Computed values

| crystal | symmetry | case | method | result | measured |
|---|---|---|---|---|---|
| Ta2BSe2 | P-3m1 | - | r2SCAN+rVV10 | volume 17.9 Å³/atom | - |
| Ba$_{2}$TeO$_{3}$ | Imm2 | - | r2SCAN+rVV10 | net moment 0.00 μB/atom | - |
| Ni$_{2}$BaAsP | P4/nmm | - | r²SCAN | energy of formation -0.81 eV/atom | - |
| La3GdO6 | P3m1 | - | r²SCAN | energy of formation -3.67 eV/atom | - |
| WKSbO$_{6}$ | P4/nmm | - | r²SCAN | energy of formation -1.96 eV/atom | - |
| Co$_{4}$Mn$_{2}$NbGe | P4/mmm | - | r²SCAN | density 8.53 g/cm³; cohesive energy 4.68 eV/atom; states at Fermi level 0.24 per eV per atom | - |
| CsIO3 | R3m | - | r2SCAN0 | calculated band gap 5.45 eV | band gap 4.2 eV (powder) |
| GeSiH6Br2 | Cm | - | r2SCAN+D4 | density 2.51 g/cm³; energy above competing phases 52 meV/atom | - |
| KV5S8 | Cm | - | r2SCAN linear response | magnon bandwidth by linear response 318 meV; Curie-Weiss temperature by linear response 342 K; spin-wave stiffness by linear response 639 meV Å²; mean-field Curie temperature by linear response 577 K | - |
| Mn$_{4}$MgTe$_{5}$ | C222$_{1}$ | - | r2SCAN+rVV10 | volume 24.6 Å³/atom | - |
| rubidium hexafluoroplumbate (Rb$_{2}$PbF$_{6}$) | P$\bar{3}$m1 | - | r2SCAN+rVV10 | volume 16.9 Å³/atom | - |
| Yb$_{2}$LuO$_{5}$B | P2/m | - | r²SCAN | energy of formation -3.18 eV/atom | - |
| Al$_{2}$CuSi$_{4}$O$_{12}$ | C2 | - | r²SCAN | calculated band gap 1.03 eV | - |
| OsSbS | P2$_{1}$/c | - | r²SCAN | net moment 0.00 μB/atom | - |
| elpasolite AlNaRb$_{2}$F$_{6}$ | Fm$\bar{3}$m | - | r²SCAN | calculated least direct gap 8.15 eV | - |
| K3Al2F9 | P4/mmm | - | r²SCAN | net moment 0.00 μB/atom | - |
| Be$_{3}$Cu$_{2}$Zr | P6/mmm | - | r²SCAN | energy of formation -0.25 eV/atom | - |
| Al$_{8}$Fe$_{4}$Th | I4/mmm | - | r²SCAN | density 5.70 g/cm³; energy above competing phases -38 meV/atom; cohesive energy 4.46 eV/atom; states at Fermi level 0.49 per eV per atom | - |
| chalcopyrite zinc silicon arsenide | - | - | the RPA on the volume (on PBEsol's orbitals) | volume by the RPA 21.73 Å³ per atom | - |
| Ru₃NdSi₂ | P6/mmm | ISPIN = 1 | GGA-PBE | energy of formation -0.62 eV/atom | - |
| SnVRh$_{2}$ | I4/mmm | - | r²SCAN | energy of formation -0.49 eV/atom | - |
| NiBaS$_{2}$ | Cmcm | - | r²SCAN | energy of formation -1.40 eV/atom | - |
| Cu$_{2}$Ni$_{6}$O$_{9}$H$_{2}$ | C2/m | - | r2SCAN+rVV10 | net moment 0.00 μB/atom | - |
| Rh$_{5}$FeSc$_{2}$B$_{2}$ | P4/mbm | - | r²SCAN | energy of formation -0.81 eV/atom | - |